Computed values

Task: estimate the HSE result for a neutral O interstitial in MgLa2TiO6 [C2/m] (30-atom cell).
Answer: calculated widest DOS gap near the Fermi level EF 5.006 eV and calculated energy separation between the highest filled and lowest empty states 5.006 eV

Task: estimate the GGA-PBEsol result for Ni-site Fe in layered perovskite NiRb₂F₄ (1/4 substitution) (remark: doubtful: the moment doesn't fit the electron count, so bands are partly filled on this k-mesh).
Answer: calculated widest DOS gap near the Fermi level EF 1.402 eV and calculated energy separation between the highest filled and lowest empty states 0.000 eV

Task: estimate the r²SCAN+D3(BJ) result for Se-site Cl (site 2 of 2) in PdNa₂Se₂ [Cmc2₁] (8.33% Cl-doped).
Answer: calculated widest DOS gap near the Fermi level EF 0.555 eV and calculated energy separation between the highest filled and lowest empty states 0.055 eV

Q: What does HSE give for B-site Si in SrBa₂B₂O₆ [R3̄m] (1/8 substitution)?
A: The calculated widest DOS gap near the Fermi level EF is 2.474 eV, the calculated energy separation between the highest filled and lowest empty states is 2.474 eV, the total spin moment ms of the cell is 1 Bohr magnetons and the largest atomic spin magnetic moment is 0.072 Bohr magnetons.

Task: estimate the r²SCAN+rVV10 result for O-site P (site 1 of 2) in Pb₂SeO₄F₂ [C2/c] (1/16 substitution) (remark: doubtful).
Answer: calculated widest DOS gap near the Fermi level EF 1.432 eV

Task: estimate the HSE result for TlCsBr₂ [R3̄m].
Answer: calculated widest DOS gap near the Fermi level EF 4.183 eV and calculated energy separation between the highest filled and lowest empty states 4.183 eV

Measurements on undoped GeSe (Pnma) find a band gap of 1.0 eV (single crystal, optical absorption).
Q: What does HSE give for Ge-site Cd in α-GeSe [Pnma] (1/16 substitution)?
A: The calculated widest DOS gap near the Fermi level EF is 1.252 eV and the calculated energy separation between the highest filled and lowest empty states is 1.252 eV.

Task: estimate the HISS result for Zr substituting for Sc in MgScCrS4 [Imma] (1 in 4) (remark: doubtful: the moment doesn't fit the electron count, so bands are partly filled on this k-mesh).
Answer: calculated widest DOS gap near the Fermi level EF 2.525 eV, calculated energy separation between the highest filled and lowest empty states 0.000 eV, total spin moment ms of the cell 12.5 Bohr magnetons and largest atomic spin magnetic moment 3.167 Bohr magnetons

Task: estimate the HSE result for Se substituting for O in Li2CuO2 [C2/m] (1 in 12) (remark: doubtful).
Answer: calculated widest DOS gap near the Fermi level EF 1.975 eV

Task: estimate the r²SCAN result for Al₄Ga₄NP₇ [P1].
Answer: calculated widest DOS gap near the Fermi level EF 0.584 eV and calculated energy separation between the highest filled and lowest empty states 0.584 eV

Measurements on undoped Ta2BaO6 (orthorhombic) find a band gap of 4.1 eV.
Task: estimate the r²SCANh result for Ta-site Ru in Ta₂BaO₆ [P3̄1m] (25% Ru-doped).
Answer: calculated widest DOS gap near the Fermi level EF 2.214 eV, calculated energy separation between the highest filled and lowest empty states 2.214 eV, total spin moment ms of the cell 3 Bohr magnetons and largest atomic spin magnetic moment 2.160 Bohr magnetons

Q: What does HSE give for O-site H (site 3 of 3) in Sc₃NO₃ [P2₁/m] (1/12 substitution)?
A: The calculated widest DOS gap near the Fermi level EF is 2.342 eV and the calculated energy separation between the highest filled and lowest empty states is 0.000 eV.

Q: What does HSE give for ordered In₀.₈Al₀.₂As [I4̄]?
A: The calculated widest DOS gap near the Fermi level EF is 0.916 eV and the calculated energy separation between the highest filled and lowest empty states is 0.916 eV.

Task: estimate the HSE result for a neutral Y vacancy defect in LuYLa₂O₆ [P2₁/c] (40-atom host supercell).
Answer: calculated widest DOS gap near the Fermi level EF 4.819 eV, calculated energy separation between the highest filled and lowest empty states 0.687 eV, total spin moment ms of the cell 3 Bohr magnetons and largest atomic spin magnetic moment 0.445 Bohr magnetons

In the lab, undoped NiMoO4 (C2/m) shows an optical gap of 2.81 eV (powder, UV-Vis diffuse reflectance).
Q: What does DD-RSH-CAM give for As substituting for Ni (site 2 of 2) in α-NiMoO4 [C2/m] (1 in 4)?
A: The calculated widest DOS gap near the Fermi level EF is 1.460 eV, the calculated energy separation between the highest filled and lowest empty states is 0.000 eV, the total spin moment ms of the cell is 5 Bohr magnetons and the largest atomic spin magnetic moment is 1.825 Bohr magnetons.

Q: What does HSE give for Mo substituting for V in Bi4V2O11 [P-1] (1 in 4) (remark: doubtful: the cell isn't fully relaxed)?
A: The calculated widest DOS gap near the Fermi level EF is 1.713 eV, the calculated energy separation between the highest filled and lowest empty states is 1.713 eV, the total spin moment ms of the cell is 1 Bohr magnetons and the largest atomic spin magnetic moment is 0.478 Bohr magnetons.

Task: estimate the HSE result for Zr-site Ca in Ruddlesden-Popper ZrBa₂O₄ [I4/mmm] (1/5 substitution).
Answer: calculated widest DOS gap near the Fermi level EF 3.896 eV, calculated energy separation between the highest filled and lowest empty states 0.161 eV, total spin moment ms of the cell 2 Bohr magnetons and largest atomic spin magnetic moment 0.802 Bohr magnetons

Q: What does TASK give for Ga₅CuTe₈ [C2]?
A: The calculated widest DOS gap near the Fermi level EF is 0.734 eV and the calculated energy separation between the highest filled and lowest empty states is 0.734 eV.

In experiments on undoped GaLaO3 (orthorhombic perovskite, Pnma), the band gap is 4.4 eV.
Task: estimate the HSE result for Ga-site Al in orthorhombic GaLaO₃ (1/8 substitution).
Answer: calculated widest DOS gap near the Fermi level EF 5.653 eV and calculated energy separation between the highest filled and lowest empty states 5.653 eV

In the lab, CuYO2 (phase not stated) shows an optical gap of 3.5 eV.
Q: What does MS2 give for 2H delafossite CuYO₂?
A: The calculated widest DOS gap near the Fermi level EF is 2.677 eV and the calculated energy separation between the highest filled and lowest empty states is 2.677 eV.

Q: What does GW (G0W0 from r²SCAN) give for S-site Se (site 3 of 5) in Sn₂Pb₂MgS₅ [R3m] (1/15 substitution)?
A: The calculated widest DOS gap near the Fermi level EF is 0.246 eV and the calculated energy separation between the highest filled and lowest empty states is 0.246 eV.

Task: estimate the HSE result for PbMgKCs [Ama2].
Answer: calculated widest DOS gap near the Fermi level EF 0.287 eV and calculated energy separation between the highest filled and lowest empty states 0.287 eV

When undoped MgGeP2 (sphalerite, F-43m) is measured, the band gap is 2.0 eV.
Task: estimate the HSE result for neutral antisite P on the Ge sublattice in MgGeP₂ [P4̄m2] (32-atom host supercell).
Answer: calculated widest DOS gap near the Fermi level EF 0.793 eV and calculated energy separation between the highest filled and lowest empty states 0.000 eV

Task: estimate the GGA-PBEsol result for RbK2Bi [Fm-3m].
Answer: calculated widest DOS gap near the Fermi level EF 0.273 eV and calculated energy separation between the highest filled and lowest empty states 0.273 eV